{"formula": "Ga2In2SeTe3", "sg": "Fmm2, no. 42", "xc": "WC", "calculated min. direct gap [eV]": 0.425}
{"formula": "ordered Sn1.5Si1.5N4", "sg": "Pm, no. 6", "case": "-1.2% isotropic strain within the (010) plane", "xc": "DFT-LDA", "calculated min. direct gap [eV]": 1.815}
{"formula": "germanium (Ge)", "sg": "P43212, no. 96", "case": "+0.75% axial strain in the [110] direction", "xc": "GGA-PBE", "calculated min. direct gap [eV]": 0.241}
{"formula": "IMgScSe2", "sg": "I-4m2, no. 119", "case": "pressure: 4.5 GPa", "xc": "GGA-PBEsol", "calculated min. direct gap [eV]": 1.706}
{"formula": "ordered W0.75Mo0.25O3", "sg": "Pmm2, no. 25", "case": "+0.75% isotropic strain within the (100) plane", "xc": "HSE06@PBE", "calculated min. direct gap [eV]": 2.000}
{"formula": "BaTiO3", "sg": "Amm2", "observed": "BaTiO3 (tetragonal, P4mm): smallest direct gap 3.13 eV (single crystal, 298 K, from k^2 extrapolation, optical absorption edge)", "xc": "GW (G₀W₀@PBE)", "calculated min. direct gap [eV]": 4.391}
{"formula": "ordered Sn0.1Si0.9", "sg": "I-4m2, no. 119", "case": "fixed GeSi9 cell", "xc": "DFT-LDA", "remark": "doubtful: the gap is so narrow that the bands may be crossed or inverted", "calculated min. direct gap [eV]": 0.081}
{"formula": "sodium lanthanum titanate (NaLaTi2O6)", "sg": "P4/mmm, no. 123", "xc": "HSE06 hybrid DFT", "calculated min. direct gap [eV]": 3.714}
{"formula": "Au2O3", "sg": "Fdd2", "xc": "GGA-PBE", "calculated min. direct gap [eV]": 1.101}
{"formula": "tin(IV) oxide (SnO2)", "sg": "P6222, no. 180", "observed": "SnO2 (P42/mnm): band gap 3.6 eV (300 K, optical)", "xc": "DFT-LDA", "calculated min. direct gap [eV]": 1.720}
{"formula": "C2InV", "sg": "P63mc, no. 186", "xc": "GW (G₀W₀@PBE)", "calculated min. direct gap [eV]": 1.106}
{"formula": "ReNbS2Te2", "case": "sheet, +2.4% biaxial strain in its plane", "xc": "HSE06 hybrid DFT", "calculated min. direct gap [eV]": 1.678}
{"formula": "zinc-blende cadmium(II) telluride", "observed": "band gap 1.45 eV (298 K)", "xc": "B3LYP", "calculated min. direct gap [eV]": 1.901}
{"formula": "Au3TaSe3S", "sg": "R3m", "xc": "GGA-PBE", "calculated min. direct gap [eV]": 0.909}
{"formula": "AlGa2Sb3", "sg": "Imm2, no. 44", "case": "pressure: 6 GPa", "xc": "GLLB-SC", "calculated min. direct gap [eV]": 1.458}
{"formula": "KLiTe", "sg": "P4/nmm", "xc": "GW (G₀W₀@PBE)", "calculated min. direct gap [eV]": 3.926}